Calculated properties

Formula; Space group; System; Functional; Remark; Result; expt.
Co4GeSi3; R3, no. 146; -3.6% isotropic strain within the (10-10) plane; PBEsol; -; "lattice parameter c 7.454 Å; D_calc 7.739 g cm⁻³; average nearest-neighbor distance 2.273 Å; min. Si–1NN distance 2.255 Å; maximum first-shell Si–neighbour separation r_max 2.806 Å; strain along the (10-10) plane normal 3.273 %"; -
Hf2Ti3SiCN3; Imm2, no. 44; at 1.5 gigapascals; PBE; -; volume per atom 12.8 Å^3/atom; -
wurtzite CdS; -; -; PBEsol; -; "D_calc 4.832 g cm⁻³; average nearest-neighbor distance 2.525 Å; a-axis lattice constant 4.131 Å; lattice parameter c 6.720 Å; mean distance between the sulfur site and the 4 closest atoms 2.526 Å"; density 4.82 g/cm³ (hexagonal, 298 K), a = 4.135, c = 6.712 Å (wurtzite, 298 K, X-ray diffraction)
Ga2TeSe; -; 2D sheet; PBEsol; -; mean in-plane stiffness (2D Young's modulus) 63.32 N/m; -
CsW3O9; P6/mmm; -0.5% uniaxial strain along [0001]; PBE; -; electronic density of states near the Fermi level (within about 0.4 eV) 0.122 states/eV per atom; -
VW3MoC4N; Cm, no. 8; uniaxially strained by +0.75% along [100]; r2SCAN; -; "electronic density of states near the Fermi level (within about 0.2 eV) 0.147 states/eV per atom; strain energy per atom 1.346 meV/atom; stress along the uniaxial loading direction (positive for tension) 5.881 GPa"; -
Cu2InGaO4; Pmma, no. 51; -; PBE; without LO-TO splitting; highest-frequency Γ mode without LO–TO splitting 693 cm⁻¹; -
LuPt4P2; P4_2/mnm, no. 136; -; PBEsol; without LO-TO splitting; highest-frequency Γ mode without LO–TO splitting 397 cm⁻¹; -
Cs2TlGaBr3F3; R3m, no. 160; at the lattice parameters of Cs2TlGaCl3F3; PBE; -; theoretical electronic band gap 0.88 eV; -
Sn3Zn2CdS3Se3; P31m, no. 157; -; RPBE; -; electron effective mass m* 0.43 mₑ; -
Y2ScAlN4; R3m; -; PBEsol; -; "D_calc 5.286 g cm⁻³; average nearest-neighbor distance 2.268 Å; a-axis lattice constant 3.249 Å; lattice parameter c 31.52 Å; mean distance between the aluminum site and the 6 closest atoms 2.180 Å"; -
wurtzite GaN; -; +2.4% isotropic strain within the (0001) plane; HSE06@PBE; -; theoretical direct gap Eg,dir 2.571 eV; unstrained GaN (wurtzite, P63mc): band gap 3.5 eV